Computed values

GeBiSbTe4 (R3m), two-dimensional crystal, 1 layer
functional: rVV10
remark: doubtful: it includes the strain energy of another functional's geometry
formation energy: -0.07 eV/atom

Zr4CN3 (C2/m), neutral nitrogen interstitial (N_{i}), 32-atom cell, from the pure elements
functional: LDA
remark: doubtful: it includes the strain energy of another functional's geometry
formation energy: 0.94 eV

FeNi(100) surface (C2), 6.0 Å film
functional: PBEsol
density of states within about 0.2 eV of the Fermi level: 0.989 states/eV per atom
largest spin moment on one atom: 2.790 μB

B2 AuMg (Pm-3m), neutral magnesium antisite on the gold site (MgAu), 32-atom cell
functional: r2SCAN
mean outward shift of the defect site's first shell of neighbours: 0.110 Å
largest shift of a host atom: 0.155 Å

Ti5WC6 (C2/m)
functional: r2SCAN
density of states within about 0.4 eV of the Fermi level: 0.261 states/eV per atom

Ti2VN3 (I4/mmm), (110) surface, 8.3 Å film
functional: vdW-DF
density of states within about 0.2 eV of the Fermi level: 0.602 states/eV per atom

Ta2O5 (Cmmm), neutral hydrogen interstitial (H_{i}), 28-atom cell, O-rich
functional: PBE
formation energy: 0.53 eV

PdSe2(100) surface (Pa-3), 12.4 Å film
functional: PBEsol
work function: 4.91 eV
lab value: PdSe2 (puckered pentagonal layered, Pbca): work function = 4.88 eV (film, 20 layers, Kelvin probe force microscopy)

Ta5Zr2C7 (C2/m), substitutional fluorine on the carbon site (FC) (site 3 of 4), 1 in 21
functional: r2SCAN+D3(BJ)
density of states within about 0.4 eV of the Fermi level: 0.256 states/eV per atom

vacancy-ordered double perovskite PtK2Br6(111) surface, 12.2 Å film
functional: r2SCAN
electron affinity: 4.97 eV

Li2TiO3 (C2/c)
functional: PBEsol
mean distance from Ti to its 6 nearest neighbours: 1.965 Å

rutile-type SiO2(110) surface, 14.8 Å film
functional: HSE06@PBE
calculated band gap: 5.90 eV
lab value: bulk SiO2 (P42/mnm): optical gap = 8.75 eV (single crystal, 290 K, optical absorption threshold)

SiGeAsP, sheet
functional: GLLB-SC
calculated band gap: 2.62 eV

ZrCaO3(11-20) surface (P3m1), 5.3 Å film
functional: PBE
surface energy: 1.07 J/m2

cubic perovskite TiCaO3, neutral calcium monovacancy (VCa), 40-atom cell
functional: PBEsol
mean outward shift of the defect site's first shell of neighbours: 0.121 Å
largest shift of a host atom: 0.121 Å

Rh2O3(0001) surface (R-3c), 18.7 Å film
functional: PBEsol
calculated smallest direct gap: 0.406 eV
lab value: bulk Rh2O3 (III, Pbca): band gap = 1.2 eV